DFT results

[r2SCAN+U] triclinic CuVF7 [P-1]: theoretical smallest direct band-gap energy Eg,dir = 1.37 eV
[HSEsol] monoclinic Sr2SiSe4 [P21/m]: theoretical smallest direct band-gap energy Eg,dir = 3.15 eV, ρ = 4.55 g cm⁻³, E_hull (compound itself excluded from the hull) = -26 meV atom⁻¹
[hybrid DFT (HSE06)] AgMnF3 [Pm-3m]: theoretical smallest direct band-gap energy Eg,dir = 1.62 eV, ρ = 5.08 g cm⁻³
[hybrid DFT (HSE06)] monoclinic TlAuBr2Cl2 [C2/c]: theoretical smallest direct band-gap energy Eg,dir = 2.38 eV
[DFT (r2SCAN)] orthorhombic KNaCoN [Pmmm]: theoretical smallest direct band-gap energy Eg,dir = 0.18 eV
[hybrid DFT (HSE06)] cubic LiTaIrGa [F-43m]: theoretical smallest direct band-gap energy Eg,dir = 2.09 eV
[DFT-PBE] Hf4B2O11 [C2]: theoretical smallest direct band-gap energy Eg,dir = 4.54 eV
[r2SCAN+U] triclinic Rb3NiO2(O2)2 [P-1]: theoretical smallest direct band-gap energy Eg,dir = 0.57 eV
[DFT (r2SCAN)] orthorhombic K2PdTe [Cmcm]: theoretical smallest direct band-gap energy Eg,dir = 1.08 eV
[HSEsol] orthorhombic BiCuS2 [Pnma]: theoretical smallest direct band-gap energy Eg,dir = 1.57 eV, bandgap calculated with spin–orbit coupling (SOC) = 1.16 eV, ρ = 6.56 g cm⁻³, E_hull (compound itself excluded from the hull) = -11 meV atom⁻¹; vs expt.: band gap = 1.65 eV (approximate value), density = 6.38 g/cm³ (emplectite, 298 K)
[PBE0] cubic magnesium dinitrate (Mg(NO3)2) [Pa-3]: theoretical smallest direct band-gap energy Eg,dir = 6.82 eV, ρ = 2.25 g cm⁻³, E_hull (compound itself excluded from the hull) = -187 meV atom⁻¹; vs expt.: density = 2.3 g/cm³ (cubic, approximate)
[hybrid DFT (HSE06)] CsNaO [P4/nmm]: theoretical smallest direct band-gap energy Eg,dir = 3.09 eV
[HSEsol] hexagonal trisodium phosphide (Na3P) [P63cm]: theoretical smallest direct band-gap energy Eg,dir = 1.08 eV, ρ = 1.83 g cm⁻³, E_hull (compound itself excluded from the hull) = -150 meV atom⁻¹; vs expt.: Na3P (hexagonal, P63/mmc): density = 1.74 g/cm³ (calculated density)
[DFT (r2SCAN)] tetragonal Ba2ZnO2Br2 [I4/mmm]: theoretical smallest direct band-gap energy Eg,dir = 3.21 eV
[hybrid DFT (HSE06)] monoclinic sodium metathioantimonite (NaSbS2) [P21/c]: theoretical smallest direct band-gap energy Eg,dir = 1.94 eV; vs expt.: NaSbS2 (alloy, Fm-3m): smallest direct gap = 2.0 eV (film, optical absorption)
[hybrid DFT (HSE06)] Cs2PtF6 [P-3m1]: theoretical smallest direct band-gap energy Eg,dir = 4.98 eV
[hybrid DFT (HSE06)] PbCl2 [P63mc]: theoretical smallest direct band-gap energy Eg,dir = 4.81 eV; vs expt.: PbCl2 (Pnma): band gap = 4.86 eV (probably a direct gap, at an unstated temperature, from optical spectra, on microcrystals embedded in NaCl)
[DFT (r2SCAN)] monoclinic Na3Mn2O2S2 [C2]: theoretical smallest direct band-gap energy Eg,dir = 0.33 eV
[hybrid DFT (HSE06)] triclinic Ca7Zr3Sb2O18 [P1]: theoretical smallest direct band-gap energy Eg,dir = 5.39 eV
[hybrid DFT (HSE06)] rhombohedral thallium monoiodide (TlI) [R-3]: theoretical smallest direct band-gap energy Eg,dir = 2.86 eV; vs expt.: TlI (Cmcm): band gap = 2.8 eV
[DFT (r2SCAN)] tetragonal Ba2NiF6 [I4/mmm]: theoretical smallest direct band-gap energy Eg,dir = 3.28 eV
[DFT (r2SCAN)] monoclinic Mg2ScRuO6 [Pc]: theoretical smallest direct band-gap energy Eg,dir = 1.30 eV
[hybrid DFT (HSE06)] orthorhombic CsTlTa2O6 [Imma]: theoretical smallest direct band-gap energy Eg,dir = 2.38 eV
[hybrid DFT (HSE06)] monoclinic Lu4Bi2O9 [C2/m]: theoretical smallest direct band-gap energy Eg,dir = 4.18 eV
[DFT (r2SCAN)] rhombohedral NaAl(BF4)F3 [R3]: theoretical smallest direct band-gap energy Eg,dir = 8.40 eV
[hybrid DFT (HSE06)] rhombohedral CaLu2HfO6 [R3]: theoretical smallest direct band-gap energy Eg,dir = 6.17 eV, ρ = 8.20 g cm⁻³
[hybrid DFT (HSE06)] rhombohedral LiAgPdI6 [R3]: theoretical smallest direct band-gap energy Eg,dir = 1.02 eV
[hybrid DFT (HSE06)] orthorhombic ZnPdPt2O6 [Cmmm]: theoretical smallest direct band-gap energy Eg,dir = 2.18 eV
[r2SCAN+U+rVV10] Rb4FeSbCl12 [P4/mmm]: theoretical smallest direct band-gap energy Eg,dir = 1.15 eV
[DFT-PBE] cubic BaPdTe [F-43m]: theoretical smallest direct band-gap energy Eg,dir = 0.49 eV
[hybrid DFT (HSE06)] perovskite bismuth indate [Pna21]: theoretical smallest direct band-gap energy Eg,dir = 4.29 eV
[r2SCANh] NaTlO2 [R-3m]: theoretical smallest direct band-gap energy Eg,dir = 1.85 eV, bandgap calculated with spin–orbit coupling (SOC) = 1.70 eV, ρ = 8.11 g cm⁻³, E_hull (compound itself excluded from the hull) = -150 meV atom⁻¹